DFT results

| compound | space group | case | method | remark | result | lab value |
|---|---|---|---|---|---|---|
| ordered Hf0.75Zr0.25O2 | I-42m, tetragonal | +1% uniaxial deformation along [001] | PBEsol | - | volume 11.0 Å³/atom | - |
| MnFeCo6 | P4/mmm, tetragonal | +1.6% equibiaxial strain in (110), other strain components zero | PBEsol | doubtful | mean distance to the nearest neighbour 2.447 Å; shortest distance from Co to its first shell of neighbours 2.447 Å; longest distance from Co to its first shell of neighbours 2.500 Å | - |
| simple cubic Sb | - | - | PBE | - | volume 30.3 Å³/atom | volume = 31.55 Å³/atom (diffraction) |
| Na3Cl2Br | P-6m2, hexagonal | under biaxial strain of -1.5% in the (0001) plane | PBEsol | without LO-TO splitting | highest zone-center phonon frequency 247 cm-1 | - |
| Mg3S2Se | P-3m1, trigonal | +2% equibiaxial strain in (11-20), other strain components zero | GW (G0W0 from PBE) | - | calculated smallest direct gap 3.866 eV | - |
| Cd3ZnSe2Te2 | P3m1, trigonal | - | SevenNet-l3i5+D3(BJ) (machine-learned potential) | without LO-TO splitting | highest zone-center phonon frequency 192 cm-1 | - |
| SnI2 | - | two-dimensional structure | LDA | - | calculated smallest direct gap 2.323 eV | - |
| B2AlN3 | Imm2 | - | PBEsol | - | bulk modulus 302 GPa | - |
| marcasite-type RuP2 | Pnnm, orthorhombic | under biaxial strain of -1.5% in the (100) plane | PBEsol | - | volume 14.0 Å³/atom | unstrained RuP2 (Pnnm): volume = 14.42 Å³/atom (diffraction) |
| Cu4Mg4AsP3 | P-43m, cubic | - | HSEsol | - | calculated smallest direct gap 1.214 eV | - |
| MgZn6O7 | R3m, rhombohedral | - | SevenNet-0+D3(BJ) (machine-learned potential) | - | volume 12.1 Å³/atom | - |
| SnSe2 | - | sheet | PBEsol | - | calculated smallest direct gap 1.096 eV | - |
| ordered Ga0.625Al0.375N | Cm, monoclinic | under biaxial strain of -2.4% in the (001) plane | LDA | - | hole mass (harmonic mean over directions) 0.588 m_e | - |
| hexagonal Y2O2S | P-3m1 | -1% biaxial strain in the (11-20) plane | PBE | - | hole mass (harmonic mean over directions) 1.037 m_e; energy relative to the unstrained cell 2.271 meV/atom; mean in-plane stress, positive in tension -2.111 GPa | - |
| HfSn3O8 | Cmmm, orthorhombic | under biaxial strain of -1.5% in the (001) plane | PBE | - | static dielectric constant 15.0 | - |
| BaPbHf2O6 | P4/mmm, tetragonal | - | LDA | doubtful | hole mass (harmonic mean over directions) 1.536 m_e | - |